DFT results

formula  space group  case  method  remark  result  experiment
Li₂TaNbO₆  R3̄  -  DFT (PBE)  -  CBM effective mass 0.63 mₑ  -
Sr2HfSnO6  I4/m  neutral Sr vacancy, 30-atom cell, from the pure elements  DFT (LDA)  doubtful: it includes the strain energy of another functional's geometry  energy of formation 10.2 eV  -
Al₂O₃ (0001) surface  P3₁21  8.3 Å thin film  HSE06@PBE  -  CBM depth below vacuum 3.1 eV  Al2O3 (phase not stated): electron affinity 1.92 eV
delafossite PdCoO₂ (112̄0) surface  -  4.2 Å thin film  DFT (LDA)  -  computed bandgap 0.0 eV  bulk PdCoO2 (delafossite, R-3m): band gap 0 eV (metallic, no gap)
BiTeCl  P63mc  under -1% of biaxial strain in the (0001) plane (on the ordered crystal's own axes)  PBE+D3(BJ)  -  cell length a 4.202 Å; lattice constant c 12.59 Å  unstrained BiTeCl (P63mc): a = 4.241 Å
Ta₂NbN₃ (101̄0) surface  P6̄2m  4.5 Å thin film  DFT (PBEsol)  -  work function φ 4.6 eV  -
δ′-Ti2N  I41/amd  C substituting for N, 1 in 10  DFT (PBE)  -  cell length a 4.156 Å; lattice constant c 8.887 Å; average distance from the dopant site to its 6 nearest neighbors 2.087 Å; relative change in volume per atom 0.601 %  -
Y3NbO7  Cmcm  -  MACE-MPA-0+D3(BJ) (machine-learned potential)  -  enthalpy of formation -3.5 eV per atom  -
orthorhombic LaScO3  Pnma  (001) surface, 8.5 Å film  DFT (PBEsol)  -  computed bandgap 3.5 eV  bulk LaScO3 (Pnma): band gap 6.0 eV (onset of optical conductivity)
SnGeBi₂Sb₂Te₈  -  two-dimensional crystal  DFT (PBEsol)  doubtful  CBM depth below vacuum 4.4 eV  -
AgFeAs  P4/nmm  (001) surface, 18.3 Å film  DFT (r2SCAN)  doubtful  electronic DOS in a window of about ±0.2 eV centered on the Fermi energy 0.428 states/eV per atom  -
In  P63/mmc  (0001) surface, 5.4 Å film  WC  -  computed bandgap 0.0 eV  bulk In (phase not stated): band gap 0 eV (a metal, no gap)